According to PET-OMAD-S (machine-learned potential), KSrSb in P63/mmc has a bulk modulus B$_0$ of 26 GPa.
According to PBEsol, WC-type niobium nitride has an electronic DOS in a window of about ±0.2 eV centered on the Fermi energy of 0.125 states/eV per atom, a Drude plasma energy ħω_p averaged over directions of 1.653 eV, an in-plane Drude plasma frequency of 1.764 eV, a direction-averaged resistivity scaling figure of merit (ρ$_{0λ}$) of 57.04 10⁻¹⁶ Ω m², a basal-plane ρλ of 51.03 10⁻¹⁶ Ω m² and a ρ$_{0λ}$ along c of 74.64 10⁻¹⁶ Ω m². Measurements on NbN (Fm-3m) find a plasma energy of 9.15 eV (film, Drude-Lorentz fit to a published dielectric function) and a plasma energy of 10.6 eV (film, ellipsometry).
At the SCAN level, delta-Al$_3$Pd$_2$ in P$\bar{3}$m1, No. 164 ((11$\bar{2}$0) in-plane biaxial strain of +2%) shows a mean atomic volume of 16.0 Å³ per atom.
According to PBEsol, Hf$_3$N$_4$ (hafnium(IV) nitride) in R$\bar{3}$m, No. 166 has a min. optical phonon freq. at Γ (imag. as negative) of 65.07 cm^-1, an isotropic average of the lattice thermal conductivity tensor at 300 K of 8.494 W m-1 K-1, a phonon thermal conductivity κ$_{ph}$ in the plane normal to c at 300 K of 9.473 W m-1 K-1, a lattice contribution to the c-axis thermal conductivity at 300 K of 6.535 W m-1 K-1 and a mean κ$_{lat}$ of the monoisotopic crystal at T = 300 K of 8.526 W m-1 K-1.
According to HSE12s, C40 tantalum digermanide (external pressure of 20 GPa) has an electronic DOS in a window of about ±0.2 eV centered on the Fermi energy of 0.300 states/eV per atom.
At the HSE06 level, CaGe$_4$O$_9$ in C2, No. 5 shows a theoretical E$_g$^dir of 5.187 eV.
According to r2SCAN, PbHf$_2$Ca$_3$O$_9$ in P$\bar{3}$m1, No. 164 has a crystallographic density D$_x$ of 6.512 g/cm³, a ⟨d$_{NN}$⟩ of 2.148 Å, an a-axis length of 5.777 Å, a lattice parameter c of 7.308 Å and an average distance from the Ca site to its 12 nearest neighbors of 2.896 Å.
At the OFR2 level, Rh$_2$Lu$_2$Sb in Immm, No. 71 shows an electronic DOS in a window of about ±0.2 eV centered on the Fermi energy of 0.407 states/eV per atom.
At the OFR2 level, Pt$_2$IrW$_3$ in P4/mmm, No. 123 (remark: doubtful: the average over energy may be far from the value at the Fermi level itself, and can even change the other way) shows an electronic DOS in a window of about ±0.2 eV centered on the Fermi energy of 0.673 states/eV per atom.
At the BLYP level, Y$_2$BaO$_2$ in I4/mmm, No. 139 shows a formation energy per atom of -2.45 eV atom⁻¹.
At the SevenNet-l3i5 (machine-learned potential) level, Cd2HgZnTe2SeS in Pmm2 shows a transverse sound velocity v$_t$ of the polycrystalline aggregate of 1.552 km/s and a Debye temperature from elastic constants of 166.4 K.
At the PBEsol level, RhFe$_2$V in I4/mmm, No. 139 (remark: doubtful) shows a formation energy per atom of -0.12 eV atom⁻¹.
At the r2SCAN level, Sn$_4$SSe$_3$ in R$\bar{3}$m, No. 166 (ε_[1$\bar{1}$00] = -2.4%, uniaxial) shows a mean lateral strain ε$_{lat}$ of 0.767 %.
At the r²SCAN-L level, SnCo$_4$Si$_7$ in P$\bar{4}$3m, No. 215 shows a formation energy per atom of -0.22 eV atom⁻¹.
At the HSE06 level, Mg2LaHgP3 in P63/mmc (+2.4% uniaxial strain along [11-20], other dimensions held) shows a theoretical E$_g$^dir of 0.449 eV, an E(ε) − E(0) of 6.353 meV atom⁻¹ and an axial stress under uniaxial loading (tensile positive) of 3.463 GPa.
At the HSEsol level, AgNb$_5$ in Cmmm, No. 65 (ε_[100] = +3%, uniaxial) shows an electronic DOS in a window of about ±0.2 eV centered on the Fermi energy of 0.683 states/eV per atom.